Computed values

We ran vdW-DF-cx on triclinic C5H3BrN2O2 [P1, #1] (pressurized to 4 GPa) and found that its calculated minimum direct band gap is 2.156 eV.

When monoclinic Sb4S2TeSeCl4 [Cm, #8] is calculated with r²SCAN+D3(BJ), the calculated minimum direct band gap is 1.498 eV.

We ran HSE06 on monoclinic Cs4Li3AgTi2Te8 [C2, #5] (+2% (001) biaxial strain, out-of-plane dimension fixed) and found that its calculated minimum direct band gap is 2.318 eV.

When monoclinic Ba2CuAg3O4 [C2/m, #12] (biaxially strained by +1.2% in the (001) plane) is calculated with r2SCAN, the calculated minimum direct band gap is 1.925 eV.

We ran HSEsol on tetragonal Sr2OSe [P4/nmm, #129] and found that its calculated minimum direct band gap is 3.377 eV.

We ran M06 on trigonal magnesium telluride [P-3m1, #164] and found that its calculated minimum direct band gap is 3.450 eV. When MgTe (F-43m) is measured, the band gap is 3.6 eV.

When Cd7BeS7Se [R3m] is calculated with r2SCAN, the calculated minimum direct band gap is 1.585 eV.

When alpha-caesium perrhenate (pressurized to 8 GPa) is calculated with r²SCAN0, the calculated minimum direct band gap is 6.724 eV.

When orthorhombic KLaHf2O6 [Amm2, #38] is calculated with HSEsol, the calculated minimum direct band gap is 5.296 eV.

We ran r2SCAN on orthorhombic Ca3PbH2 [Cmcm, #63] and found that its calculated minimum direct band gap is 0.365 eV.

When triclinic divanadium pentoxide [P-1, #2] is calculated with LDA+U, the calculated minimum direct band gap is 2.606 eV. In the lab, V2O5 (Pmmn) shows a smallest direct gap of 2.3 eV (powder, diffuse reflectance).

We ran HSE06 on tetragonal Mg2AuInS4 [I-42m, #121] (biaxially strained by +2% in the (001) plane) and found that its calculated minimum direct band gap is 2.212 eV, its hole effective mass (harmonic mean over directions) is 0.616 m_0, its strain energy per atom is 3.126 meV atom⁻¹ and its average in-plane stress (tensile positive) is 1.086 GPa.

We ran HSE06 on Hg3Zn2S5 [I-4m2] (+0.5% uniaxial strain along [001]) and found that its calculated minimum direct band gap is 1.265 eV, its strain energy per atom is 0.073 meV atom⁻¹ and its uniaxial stress (+ tensile, − compressive) is 0.197 GPa.

We ran M06-SX on alpha-Zn2V2O7 [C2/c] (at 3 GPa) and found that its calculated minimum direct band gap is 4.640 eV.

We ran PBEsol on trigonal MgZn5Se4Te2 [P31m, #157] and found that its calculated minimum direct band gap is 1.255 eV.

When monoclinic Y5InN6 [P2/m, #10] is calculated with HSEsol, the calculated minimum direct band gap is 1.581 eV.